DFT results

| formula | symmetry | system | functional | result | experiment |
|---|---|---|---|---|---|
| Ca4GaTaO8 | Cmmm, no. 65 | - | HSE06 | calculated smallest direct gap 5.285 eV; median of the optical transition energies 9.870 eV | - |
| PbN3Br | P21/m | on the lattice of PbN3Cl | GW (G0W0@r2SCAN) | calculated smallest direct gap 4.418 eV; median of the optical transition energies 6.927 eV | - |
| ordered Ga0.875Al0.125Te0.125Se0.875 | P3m1, no. 156 | 1 GPa | r2SCAN+D3(BJ) | calculated smallest direct gap 1.155 eV | - |
| ilmenite-type ZnGeO3 | R-3 | -1.5% biaxial strain in the (11-20) plane | LDA | calculated smallest direct gap 2.673 eV | - |
| ZnIn3AsSe4 | P1 | - | MS2 | calculated smallest direct gap 1.173 eV | - |
| yttrium tantalate | P-4m2, no. 115 | 2.5 GPa | GW (G0W0@LDA) | calculated smallest direct gap 4.374 eV | YTaO4 (C2/c) at ambient pressure: band gap 5.0 eV (transmittance) |
| BaPbSn2O6 | Pmm2, no. 25 | (010) biaxial strain, ε = -1.5% | HSE06@PBE | calculated smallest direct gap 3.676 eV | - |
| In3Al3As4Sb2 | Cm | - | B1WC | calculated smallest direct gap 0.660 eV | - |